Simulation summary

1. Sn$_3$SiO$_8$ (P3m1): HSE06@PBE calculated E$_g$ 3.66 eV
2. NbBiO$_4$ (Cmmm), at a pressure of 12 GPa: HSE03 calculated E$_g$ 1.86 eV [experiment: NbBiO4 (phase not stated) at ambient pressure: band gap = 3.5 eV]
3. TiAl (Pmmm), P4/mmm order: DFT-LDA calculated E$_g$ 0.00 eV [experiment: TiAl (phase not stated): band gap = 0 eV (metallic, no gap)]
4. NbTaLi$_2$S$_6$ (R3): HSE06@PBE calculated E$_g$ 1.92 eV
5. HgCdSeTe (P3m1): DFT (PBE) calculated E$_g$ 0.00 eV
6. GeSi$_5$N$_8$ (I$\bar{4}$): DFT-LDA calculated E$_g$ 3.58 eV
7. GeSi3 (R3m), -1.5% biaxial strain in the (0001) plane: GFN1-xTB (tight binding) calculated E$_g$ 0.20 eV
8. Al$_4$PAs$_3$ (Fmm2): DFT-LDA calculated E$_g$ 1.29 eV
9. NiMn$_2$AuO$_4$ (Pmmm): DFT-LDA calculated E$_g$ 0.00 eV
10. NiCoB (Ima2), +1.6% biaxial strain parallel to (001), zero out-of-plane strain: DFT (PBEsol) calculated E$_g$ 0.00 eV
11. rocksalt NaI, +0.5% (111) biaxial strain: AM05 calculated E$_g$ 3.61 eV [experiment: unstrained NaI (Fm-3m): band gap = 5.9 eV (at an uncertain temperature)]
12. Co3O4 (Fd-3m), at 1.5 GPa: mBJ calculated E$_g$ 0.00 eV